## La5In3O [Fmmm], Ge substituting for In (9-fold site), 1 in 12
HSE06 results
substitution energy: -0.6 eV

## Sn₃AgZr₅ [P6₃/mcm, no. 193], neutral Zr monovacancy (14-fold site), 36 atoms per supercell
r2SCAN+SOC results
density of states within about 0.4 eV of the Fermi level: 0.712 states/eV per atom

## Zn3SeTe2 [Cc], (010) surface, 18.8 Å film
LDA results
ionization energy: 5.3 eV

## GaZn₃Au₄Ba₂ [P4̄m2, no. 115], neutral Zn monovacancy (5-fold site), 30-atom supercell, referenced to the pure elements
r2SCAN results
formation energy: 0.6 eV

## SiGe [Fmmm, no. 69]
r2SCAN+SOC results
theoretical band gap: 0.2 eV
experiment: Si0.5Ge0.5 (alloy, amorphous): optical gap = 1.45 eV (film, hydrogenated a-Si,Ge:H, about 50 at.% Ge, glow discharge, Tauc plot)

## Ga₂SrS₄ [I422, no. 97]
LDA results
mean electron effective mass: 0.39 m_e

## Cd5STe4 [I-4m2], neutral Te vacancy (site 2 of 2), 30-atom cell
DD-r2SCANH results
theoretical widest gap near the Fermi level: 1.831 eV
theoretical gap between filled and empty levels: 1.831 eV

## MoLi₂OF₅ [Cm, no. 8], neutral native F interstitial, 27 atoms per supercell
revM11 results
remark: doubtful
theoretical widest gap near the Fermi level: 9.042 eV

## Cu₈Fe(001) [I4/mmm, no. 139], 7.1 Å thick film
HSE06 results
remark: not the ground state; doubtful: it includes the strain energy of another functional's geometry
surface energy: 1.4 J/m2

## B3Si [Imma], Cl substituting for B (site 2 of 4), 1 in 48
HSE06 results
remark: doubtful
theoretical widest gap near the Fermi level: 0.749 eV
experiment: undoped B3Si (Imma): band gap = 2.0 eV (diffuse reflectance)

## Cu₂NiCo₄ [R3m, no. 160]
MACE-MPA-0 (machine-learned potential) results
bulk modulus: 187 GPa

## AuZr₄Ge [P4/mcc, no. 124]
r2SCAN results
density of states within about 0.4 eV of the Fermi level: 0.886 states/eV per atom

## GaInSeTe [P3m1, no. 156], 2D slab, 3 ML
HISS results
remark: doubtful
electron affinity: 5.0 eV

## TaCo2Ni [I-4m2]
HSE06 results
net magnetic moment: 0.6 μB/atom

## Au3InAl [P21/m]
PET-MAD-S 1.6 (machine-learned potential) results
shear modulus (Hill average): 18.82 GPa
Young's modulus (Hill average): 52.83 GPa
Poisson's ratio (Hill average): 0.404
longitudinal speed of sound in a polycrystal: 3.033 km/s
transverse speed of sound in a polycrystal: 1.220 km/s
elastic Debye temperature: 153.5 K

## PtPS [P213], Cl substituting for S, 1 in 16
PET-OMAD-S (machine-learned potential) results
substitution energy: 1.2 eV

## Ru3Sn2S2 [R-3m], neutral Sn-on-Ru antisite, 28-atom cell
HSE06 results
density of states within about 0.4 eV of the Fermi level: 0.372 states/eV per atom

## AlCu₉NiRu [P3m1, no. 156]
r2SCAN results
lattice constant a: 4.046 Å
lattice constant c: 9.985 Å

## Ru2Ni3CuAl6 [P4mm], neutral Ni-on-Cu antisite, 48-atom cell, from the pure elements
r2SCAN+rVV10 results
formation energy: -0.7 eV

## PtMgTe [F4̄3m, no. 216], neutral Mg-on-Pt antisite defect, 24 atoms per supercell
WC results
density of states within about 0.4 eV of the Fermi level: 0.293 states/eV per atom

## Mo₃CsTe₃, film with its surfaces parallel to the (101̄0) planes, ≈9 Å thick, Cs → Rb substitution at the outermost Cs sites
HISS results
remark: doubtful: the k-mesh, or the interpolation on it, may be too coarse
work function: 3.4 eV

## PdPt₄La [P6̄m2, no. 187]
SG4 results
density of states within about 0.4 eV of the Fermi level: 0.682 states/eV per atom

## LiTiSi2O6 [C2/c], (001) surface, 5.0 Å film
r2SCAN results
surface energy: 1.7 J/m2

## CrAl3 [P63/mmc], (0001) surface, 9.1 Å film
TM results
work function: 4.5 eV